{"formula": "MgHgZnCdS₄", "sg": "Cm, monoclinic", "xc": "DFT-PBEsol", "bulk modulus [GPa]": 63}
{"formula": "LaPdCuSn2", "sg": "P4/nmm", "case": "(100) surface, 9.0 Å film", "xc": "r2SCAN+rVV10", "work function [eV]": 4.2}
{"formula": "Mn₂PtPd", "sg": "Pmmm, orthorhombic", "case": "(1 1 0) surface plane, 4.4 Å thick", "xc": "DFT-PBEsol", "remark": "not the ground state", "density of states within about 0.2 eV of the Fermi level [states/eV per atom]": 0.462, "spin polarisation near the Fermi level [%]": -13.85}
{"formula": "Ca₂LaInSe₂S₂", "sg": "P2/m, monoclinic", "xc": "r2SCAN0", "volume [Å³ per atom]": 27}
{"formula": "Ge3Si7C2", "sg": "Cm", "case": "N substituting for C (next to 2 Ge and 2 Si), 1 in 6", "xc": "r2SCAN+SOC", "density of states within about 0.4 eV of the Fermi level [states/eV per atom]": 0.091}
{"formula": "Au₅Ag₂", "sg": "P1̄, triclinic", "case": "neutral Au_Ag center, simulation box of 28 atoms", "xc": "DFT-r2SCAN", "mean outward shift of the defect site's first shell of neighbours [Å]": 0.004, "largest shift of a host atom [Å]": 0.012}
{"formula": "CoPt₆Ni₅", "sg": "P4/mmm, tetragonal", "case": "neutral Vac_Ni center (site 2 of 3), simulation box of 48 atoms", "xc": "DFT-r2SCAN", "mean outward shift of the defect site's first shell of neighbours [Å]": -0.027, "largest shift of a host atom [Å]": 0.037}
{"formula": "TiIrGe", "sg": "P6̄2c, hexagonal", "case": "Sb_Ge center, 1 out of 12", "xc": "r2SCAN+SOC", "density of states within about 0.4 eV of the Fermi level [states/eV per atom]": 0.365}
{"formula": "CsMnInCl6", "sg": "P312", "xc": "DFT-r2SCAN", "remark": "doubtful", "hole mass (harmonic mean over directions) [m_e]": 4.949}
{"formula": "L12 PdCu3", "sg": "Pm-3m", "case": "(311) surface, 6.6 Å film", "xc": "HISS", "remark": "doubtful", "density of states within about 0.2 eV of the Fermi level [states/eV per atom]": 0.242}
{"formula": "Bi3AsS3", "sg": "P21/m", "case": "(010) surface, 10.3 Å film", "xc": "r2SCAN+D3(BJ)", "ionization energy [eV]": 4.7}
{"formula": "Ti₅CuSb₃", "sg": "P6₃/mcm, hexagonal", "case": "As_Sb center, 1 out of 12", "xc": "DFT-r2SCAN", "lattice constant a [Å]": 8.110, "lattice constant c [Å]": 5.460, "mean distance from the doped site to its 9 nearest neighbours [Å]": 2.758, "change in volume per atom [%]": -1.129}
{"formula": "Mg4AgGa5", "sg": "P4/mmm", "case": "(110) surface, 6.3 Å film", "xc": "vdW-DF2", "density of states within about 0.2 eV of the Fermi level [states/eV per atom]": 0.477}
{"formula": "RaB₂SnO₆", "sg": "R3̄, rhombohedral", "case": "neutral Bᵢ center, 40-atom supercell, referenced to the pure elements", "xc": "DFT-r2SCAN", "remark": "doubtful: the cell's symmetry or starting geometry may have kept it from a lower structure", "formation energy [eV]": 7.2}
{"formula": "cubic RbNiF3", "sg": "Pm-3m", "case": "Fe substituting for Ni, 1 in 6", "xc": "DFT-r2SCAN", "remark": "doubtful: the run may have ended in a false, metastable or unconverged electronic or spin state", "net spin moment of the cell [μB]": 2, "largest spin moment on one atom [μB]": 3.541}
{"formula": "CmPd₃", "case": "(111) film, with a thickness of about 7 Å", "xc": "DFT-PBEsol", "remark": "not the ground state", "work function [eV]": 4.1}
{"formula": "CoPt₄Ni₄", "sg": "I4/mmm, tetragonal", "xc": "DFT-HSE06", "remark": "doubtful: it includes the strain energy of another functional's geometry", "formation energy [eV per atom]": -0.3}
{"formula": "HfZrPtSe6", "sg": "Cm", "case": "sheet, 2 layers", "xc": "LAK", "electron affinity [eV]": 4.6}
{"formula": "MnBeTe₂", "sg": "Cm, monoclinic", "xc": "DFT-HSE06", "remark": "not the ground state", "formation energy [eV per atom]": -0.6}
{"formula": "NiCuIn₃", "sg": "P3m1, trigonal", "case": "Ge_In center (next to 3 Cu, 6 In and 2 Ni), 1 out of 18", "xc": "DFT-PBEsol", "substitution energy [eV]": 0.4}
{"formula": "TaIr", "sg": "P4/mmm, tetragonal", "case": "(1 1 0) surface plane, 8.1 Å thick", "xc": "DFT (LDA)", "density of states within about 0.2 eV of the Fermi level [states/eV per atom]": 0.978}
{"formula": "Ca₅Ge₃", "sg": "I4/mcm, tetragonal", "xc": "DFT-r2SCAN", "lattice constant a [Å]": 7.690, "lattice constant c [Å]": 14.81, "measured": "a = 7.716, c = 14.885 Å"}
{"formula": "Ni₂GaSi", "sg": "P4/mmm, tetragonal", "case": "Co_Ni center, 1 out of 16", "xc": "SOGGA", "remark": "doubtful: it includes the strain energy of another functional's geometry", "substitution energy [eV]": -0.1}
{"formula": "YScInN₃", "sg": "Imm2, orthorhombic", "case": "neutral Sc_Y center, 30-atom supercell, referenced to the pure elements", "xc": "MACE-MPA-0 (machine-learned potential)", "formation energy [eV]": -0.4}
{"formula": "Ag₂ClBr", "sg": "I4̄2d, tetragonal", "xc": "DFT-r2SCAN", "volume [Å³ per atom]": 29}
{"formula": "MgB₂C₂", "sg": "Pnnm, orthorhombic", "case": "(0 0 1) surface plane, 9.7 Å thick", "xc": "DFT-r2SCAN", "surface energy [J/m²]": 2.6}
{"formula": "Y₈GeP₃Se₄", "sg": "R3̄m, rhombohedral", "case": "Cl_P center, 1 out of 6", "xc": "DFT-HSE06", "remark": "doubtful: it includes the strain energy of another functional's geometry", "substitution energy [eV]": 1.2}
{"formula": "Hf₂NbAg", "sg": "P4/mmm, tetragonal", "case": "(1 1 0) surface plane, 7.1 Å thick", "xc": "DFT-r2SCAN", "remark": "doubtful", "density of states within about 0.2 eV of the Fermi level [states/eV per atom]": 1.294}
{"formula": "Sn2Co", "sg": "I4/mcm, No. 140", "case": "Na dopant on a Co site, site fraction 1/8", "xc": "DFT-r2SCAN", "lattice constant a [Å]": 6.380, "lattice constant c [Å]": 5.569, "mean distance from the doped site to its 10 nearest neighbours [Å]": 2.888, "change in volume per atom [%]": 4.846}
{"formula": "Sr₃Cr₂O₈", "sg": "C2, monoclinic", "case": "neutral Vac_Sr center (10-fold site), simulation box of 26 atoms", "xc": "DFT-r2SCAN", "net spin moment of the cell [μB]": 2, "largest spin moment on one atom [μB]": 0.872}
{"formula": "BiInF₆", "sg": "R3̄, rhombohedral", "case": "(112̄0) surface plane, 11.7 Å thick", "xc": "DFT-HSE06", "theoretical smallest direct gap [eV]": 5.951}
{"formula": "La₂NiGa₁₀", "sg": "I4/mmm, tetragonal", "case": "neutral Vac_Ga center (site 1 of 4), simulation box of 26 atoms", "xc": "DFT-r2SCAN", "density of states within about 0.4 eV of the Fermi level [states/eV per atom]": 0.299}